How well do first-principles methods describe K3UF7 (I41/a)?

Volume: calculated: r2SCAN+U 17.46 Å³/atom | measured: 17.72 Å³/atom (diffraction)